Calculated properties

Formula  Space group  Case  Functional  Remark  Result  measured
orthorhombic Pd$_2$Ga  Pnma  -  DFT (PBEsol)  -  V/N 14.3 Å^3/atom  volume = 14.54 Å³/atom (diffraction)
zircon-type YAsO4  I41/amd  on the r2SCAN structure  HSE06 with spin-orbit coupling  -  computed smallest direct gap 6.11 eV  -
gamma-cuprous bromide  F$\bar{4}$3m  -  DFT (LDA)  -  cell length a 5.503 Å  a = 5.69 Å (zinc blende, 300 K, X-ray diffraction)
rock salt lead(II) selenide  -  at the r2SCAN+rVV10 geometry  LC-ωPBE  -  computed smallest direct gap 4.41 eV  smallest direct gap = 0.29 eV (rocksalt, 300 K, direct)
cubic YCu  Pm$\bar{3}$m  -  vdW-DF3-opt2  -  formation enthalpy -0.29 eV/atom  formation enthalpy = -39 kJ/mol
monoclinic germanium monophosphide  C2/m  -  r2SCAN-L  -  computed energy gap 0.99 eV  band gap = 0.9 eV
Ni2TiIn  Fm-3m  -  rVV10  -  V/N 14.6 Å^3/atom  -
rock salt strontium sulphide  -  -  HSEsol  of the electrons alone, at long wavelengths  index of refraction (n) 2.08; birefringence Δn 0.000  refractive index = 2.107 (B1, at 589 nm)
β-NbPt$_3$  -  -  BEEF-vdW  -  formation enthalpy -0.64 eV/atom  -
inverse spinel cobalt ferrite  Imma  -  LAK  -  magnetic moment per atom 0.43 μB/atom  CoFe2O4 (spinel, Fd-3m): saturation moment per atom = 0.521 μB (single crystal, 10 K, flux-grown bulk crystal, partially inverse spinel)
rock salt rubidium iodide  Fm$\bar{3}$m  -  BEEF-vdW  -  elastic modulus C$_{33}$ 23.8 GPa; elastic modulus C$_{44}$ 3.1 GPa; elastic modulus C$_{66}$ 3.1 GPa  C44 = 2.8 GPa (rock-salt)
NaBaP3O9  P212121  on the r2SCAN structure  PBEsol-1/2  -  computed energy gap 7.93 eV  -